DFT results

tetragonal AlScLu2O6 (space group I4/m) by GGA-PBEsol -> electron band mass 0.92 m_0
hexagonal MoP (space group P6_3/mmc), +3% biaxial strain in (0001), no Poisson relaxation by GGA-PBEsol -> lowest zone-center optical phonon frequency (negative if imaginary) 163.6 cm-1
monoclinic Cu3AuGe4 (space group P2/m), -1.5% strain applied along the [100] axis by LDA -> D(E) averaged from about 0.2 eV below to about 0.2 eV above E_F 0.338 states/eV per atom
trigonal ZnPbS2 (space group P3m1) by vdW-DF-cx -> atomic volume 25.6 Å3/atom
cubic Ru24ScGd4 (space group I-43m) by PBE+U -> ΔE_f 0.05 eV per atom
monoclinic SnGeSi2O8 (space group Pm) by SevenNet-0 (machine-learned potential) -> lowest zone-center optical phonon frequency (negative if imaginary) 142.1 cm-1
L12 Al3Lu, using the LuGa3 cell parameters by rSCAN -> average electron speed at the Fermi level 8.108 10⁵ m/s
half-Heusler PdScSb by HSEsol -> theoretical E_g 0.50 eV [observed: band gap = 0.23 eV]